C9H10O4 (P1): calculated and measured properties

Volume
- calculated, r2SCAN+rVV10: 8.53 Å³/atom
- lab: 9.19 Å³/atom (293 K, diffraction)